Calculated properties

| Crystal | Space group | Functional | Electronic permittivity | Refractive index | Birefringence | Reflectance below the gap | Electronic polarisability [Å³ per formula unit] | experimental value |
|---|---|---|---|---|---|---|---|---|
| SnS | Cmcm | HSE06 | 7.11 | 2.67 | 0.888 | 0.206 | 9.60 | SnS (Pnma): electronic permittivity = 19 (single crystal, along b, 300 K, oscillator fit to polarised far-infrared reflectivity); SnS (orthorhombic): refractive index = 3.6 (single crystal, infrared, extrapolated to zero wavelength, excluding lattice and free-carrier parts, infrared reflection) |